Simulation summary

crystal	symmetry	expt.	functional	remark	calculated band gap [eV]
cubic BaLu$_2$O$_4$	Fd$\bar{3}$m	-	DFT-LDA	-	2.77
ilmenite-type sodium metaniobate	-	NaNbO3 (Pbcm): band gap = 3.4 eV (approximate typical value)	r2SCAN+rVV10	-	4.57
PbFCl-type lanthanum fluoroselenide	-	band gap = 2.2 eV	hybrid DFT (HSE06)	-	1.97
orthorhombic NbOBr$_2$F	Cmcm	-	hybrid DFT (HSE06)	-	1.84
tetragonal Mg$_2$CuSb$_2$	I$\bar{4}$2d	-	DFT (r2SCAN)	-	0.00
monoclinic InGaS$_3$	Cc	InGaS3 (P61): band gap = 2.73 eV (imaging spectroscopic ellipsometry)	DFT (r2SCAN)	-	2.54
rhombohedral RbTl(BF$_4$)$_2$	R$\bar{3}$m	-	DD-r2SCANH with spin-orbit coupling	-	9.45
hexagonal BaInGeH	P6$_3$mc	-	r2SCAN+rVV10	-	0.54
hexagonal KZnP	P$\bar{6}$m2	-	DFT (r2SCAN)	-	1.21
rhombohedral ThPI	R$\bar{3}$m	-	hybrid DFT (HSE06)	-	1.79
rock-salt europium monosulfide	-	band gap = 1.65 eV	DFT (r2SCAN)	-	0.00
orthorhombic scandium oxide fluoride	Pca2$_1$	-	GW (G0W0 from r2SCAN)	-	7.43
cadmium cobaltite spinel	-	-	hybrid DFT (HSE06)	-	3.74
WMoO6	Pmn21	-	DFT (r2SCAN)	-	1.74
Sr2BiF	P4/mmm	-	hybrid DFT (HSE06)	-	0.62
Ra2ZnBi2	Ibam	-	hybrid DFT (HSE06)	-	0.78
CsCl-type thallous bromide	Pm$\bar{3}$m	band gap = 2.68 eV (cubic, 298 K)	hybrid DFT (HSE06)	-	2.46
orthorhombic Lu$_3$Pt	Pnma	-	DFT (r2SCAN)	-	0.00
monoclinic titanium tritelluride	P2$_1$/m	-	r2SCAN+rVV10	-	0.00
SnCl2F2	I4/mmm	-	hybrid DFT (HSE06)	-	3.75
rhombohedral Hg$_2$AlTaO$_6$	R$\bar{3}$	-	hybrid DFT (HSE06)	-	2.62
TmCuAs2	I4/mmm	-	DFT (r2SCAN)	4f levels left out	0.00
triclinic MgMoO$_3$	P$\bar{1}$	-	HSE06 with spin-orbit coupling	-	1.36
SmOCl	P4/nmm	optical gap = 4.74 eV (tetragonal layered, DyOCl-type, powder, diffuse reflectance spectroscopy)	DFT (r2SCAN)	4f levels left out	5.33